Simulation summary

ordered AlP₀.₅As₀.₅(112̄0) surface (R3m), 3.9 Å slab by HSE06@PBE -> calculated E_g (direct) 2.980 eV
anti-CdCl2-type caesium oxide(112̄0) surface, 6.2 Å slab by HSEsol -> calculated E_g (direct) 1.735 eV [experimental value: bulk Cs2O (R-3m): smallest direct gap = 2.2 eV (powder, 4.2 K, optical absorption)]
ordered SnTe₀.₂₅S₀.₇₅Se (P3m1), 2D sheet, thickness of 2 layers by r2SCAN+D3(BJ) -> calculated E_g (direct) 0.955 eV
ordered Sr₀.₅Ca₀.₅H₂(010) surface (Pmc2₁), 6.9 Å slab by HSE06+D3(BJ) -> calculated E_g (direct) 3.641 eV
ordered Mg₀.₅Hg₀.₅Se₀.₅Te₀.₅(112̄0) surface (P3m1), 6.7 Å slab by HSEsol -> calculated E_g (direct) 2.304 eV
beta-germanium nitride(0001) surface (P6₃/m), 7.8 Å slab by PBEsol -> calculated E_g (direct) 0.689 eV
silver pertechnetate (I4₁/a) by LDA -> calculated E_g (direct) 1.216 eV
Mg₃SSe₅Zn₃(010) surface (Cm), 6.2 Å slab by HSE06@PBE -> calculated E_g (direct) 3.266 eV
ordered PbS₀.₅Se₀.₅ (P4/mmm) by revPBE -> calculated E_g (direct) 0.489 eV [experimental value: PbS0.5Se0.5 (alloy, Fm-3m): band gap = 0.33 eV (300 K)]
ordered In₀.₅Ga₀.₅S (R3m), 2D sheet, thickness of 2 layers by HSE06@PBE -> calculated E_g (direct) 2.262 eV
Pb₃Se₂Te (C2/c) by HSE06 -> calculated E_g (direct) 0.978 eV
ordered In₀.₅Al₀.₅P₀.₅Sb₀.₅(112̄0) surface (P3m1), 6.4 Å slab by PBE -> calculated E_g (direct) 0.680 eV
zircon-type ZrSiO₄(110) surface, 9.4 Å slab by PBE0@PBE -> calculated E_g (direct) 7.161 eV
MoTe4Br (P-1), sheet, 1 layer by HSE06@PBE -> calculated E_g (direct) 1.609 eV
GaIn₂P₂Sb(112̄0) surface (P3m1), 6.4 Å slab by WC -> calculated E_g (direct) 0.502 eV
boron phosphide, (110) surface slab, ≈10 Å thick, P → As substitution at the outermost P sites by HSE06@PBE -> calculated E_g (direct) 2.452 eV
zinc blende aluminum antimonide(110) surface, 8.8 Å slab by PBEsol+D3(BJ) -> calculated E_g (direct) 1.228 eV [experimental value: bulk AlSb (zincblende, F-43m): smallest direct gap = 2.3 eV (0 K, at zone centre)]
Al2O3 (R3m), (11-20) surface, 4.5 Å film by PBEsol -> calculated E_g (direct) 3.084 eV [experimental value: bulk Al2O3 (α, R-3c): band gap = 8.7 eV (single crystal)]
ordered Ge₀.₅Si₀.₅O₂(110) surface (C222₁), 15.0 Å slab by PBE0@PBE -> calculated E_g (direct) 7.088 eV
anatase-type zirconium dioxide(001) surface (I4₁/amd), 8.1 Å slab by PBE -> calculated E_g (direct) 3.350 eV [experimental value: bulk ZrO2 (monoclinic, P21/c): smallest direct gap = 5.3 eV (electron energy loss spectroscopy)]
AsCaLi(101̄0) surface (P6̄2m), 6.2 Å slab by PBE -> calculated E_g (direct) 0.556 eV
ordered InSe₀.₅S₀.₅ (P6₃mc), 2D sheet, thickness of 3 layers by HSE06@PBE -> calculated E_g (direct) 1.641 eV
sodium hexafluorophosphate(001) surface (Fm3̄m), 11.7 Å slab by PBE0@PBE -> calculated E_g (direct) 10.28 eV
brannerite cadmium metavanadate(010) surface, 3.5 Å slab by vdW-DF-C09 -> calculated E_g (direct) 2.518 eV
GeN₄Si₂(010) surface (P2₁/m), 7.4 Å slab by HSE06@PBE -> calculated E_g (direct) 2.337 eV
rhombohedral bismuth(III) selenide by PBE+D4 (remark: doubtful: the gap is so narrow that the bands may be crossed or inverted) -> calculated E_g (direct) 0.145 eV [experimental value: band gap = 0.27 eV (tetradymite, 298 K)]
CsTlClBr (P4mm), (110) surface, 6.9 Å film by PBE -> calculated E_g (direct) 3.614 eV
rosiaite-type strontium metaantimonate(112̄0) surface, 5.4 Å slab by PBE -> calculated E_g (direct) 2.266 eV
BaBiClO₂ (Cmcm) by r2SCANh -> calculated E_g (direct) 4.532 eV [experimental value: band gap = 3.71 eV (powder, UV-vis diffuse reflectance)]
NaZnP (P4/nmm), (100) surface, 6.0 Å film by HSEsol -> calculated E_g (direct) 1.102 eV
AsMgNa (P4/nmm) by PBE -> calculated E_g (direct) 0.964 eV
STeW (R3m), 2D sheet, 1L by HSE06@PBE -> calculated E_g (direct) 2.061 eV